First-principles data

Compound, Symmetry, Case, Method, Remark, Result, lab value
ThO2, Fm-3m, on the r2SCAN structure, RPA, -, incompressibility 207 GPa, bulk modulus = 193 GPa (fluorite)
Al4BaSe7, Pc, -, MS2, -, volume per atom 26.7 Å³ per atom, "volume = 25.32 Å³/atom (93 K, diffraction)"
CaZn2, Imma, -, r2SCAN0, -, volume per atom 21.2 Å³ per atom, -
TlPbI3, Cmcm, -, revPBE, -, unit-cell parameter a 4.798 Å; cell parameter along the b axis 16.089 Å; length of lattice vector c 12.254 Å, "a = 4.622, b = 14.871, c = 11.814 Å (295 K, powder X-ray diffraction, on the paper's own axes)"
hcp Tm, P63/mmc, -, PBE+D3, -, incompressibility 48 GPa, bulk modulus = 44.5 GPa (hexagonal)
FeSiO3 (iron(II) metasilicate), Pbca, -, "r2SCAN0, Reuss's bound, as under hydrostatic pressure", -, incompressibility 94 GPa, bulk modulus = 101 GPa (ferrosilite (orthopyroxene))
Ba2InSmTe5, Cmc2_1, structure relaxed with r2SCAN+rVV10, G₀W₀@PBE, 4f levels left out, calculated minimum direct energy gap 1.49 eV, -
Au (gold), -, -, vdW-DF-cx, -, elastic tensor component C33 186 GPa; elastic tensor component C44 35.5 GPa; elastic tensor component C66 35.5 GPa, "C44 = 42 GPa (cubic, single crystal, 296.5 K)"
D022 Pt3V, I4/mmm, -, PBE, -, unit-cell parameter a 3.889 Å; length of lattice vector c 7.919 Å, a = 3.86 Å (TiAl3 type (DO22))
yellow-phase caesium tin iodide, Pnma, structure relaxed with r2SCAN+rVV10, G₀W₀@HSE06, -, calculated band gap 3.48 eV, -
BiPS4 (bismuth tetrathiophosphate), Ibca, -, HSE06, -, ΔEf -0.33 eV atom⁻¹, -
Co2Na7O6, C2/c, -, optB86b-vdW, in its own antiferromagnetic order, total magnetic moment per atom 0.00 μ_B/atom, -